Within r2SCAN meta-GGA, InNb2C MAX phase is found to have a bulk modulus B_0 of 169 GPa.
Within r2SCAN meta-GGA, PbTi2Sc (Cmcm, No. 63) is found to have a bulk modulus B_0 of 89 GPa.
VTaO4 (I4_1md, No. 109) was studied in r2SCAN meta-GGA, where its bulk modulus B_0 equals 233 GPa.
RhAgTe4 (P2_1/c, No. 14) was studied in r2SCAN meta-GGA, where its bulk modulus B_0 equals 67 GPa.
Within r2SCAN meta-GGA, Zr2TcRu (Fm-3m) is found to have a bulk modulus B_0 of 190 GPa.
Within r2SCAN+U, α-VSr2O4 (I4/mmm, No. 139) is found to have a bulk modulus B_0 of 131 GPa. Experimentally, it has a bulk modulus of 135 GPa (powder, Vinet fit).
Within r2SCAN+rVV10, CdAg2SiS4 (I-42m, No. 121) is found to have a bulk modulus B_0 of 68 GPa.
HgBeSi2As4 (I-4, No. 82) was studied in r2SCAN meta-GGA, where its bulk modulus B_0 equals 76 GPa.
Within DFT (PBEsol), Hg3CuSe4 (I-42m, No. 121) is found to have a bulk modulus B_0 of 58 GPa.
Within r2SCAN meta-GGA, CaMg5O6 (C2/m) is found to have a bulk modulus B_0 of 154 GPa.
Within r2SCAN meta-GGA, Ti4BN2 (Cmcm, No. 63) is found to have a bulk modulus B_0 of 219 GPa.
BaS3 (P-42_1m, No. 113) was studied in r2SCAN meta-GGA, where its bulk modulus B_0 equals 38 GPa.
beta-V2N was studied in r2SCAN meta-GGA, where its bulk modulus B_0 equals 287 GPa.
Within r2SCAN+rVV10, NiYGe2 (Cmcm, No. 63) is found to have a bulk modulus B_0 of 113 GPa.
TaAg3Se4 (P-43m, No. 215) was studied in r2SCAN+rVV10, where its bulk modulus B_0 equals 24 GPa.
Laves phase Bi2Rb was studied in r2SCAN+rVV10, where its bulk modulus B_0 equals 34 GPa.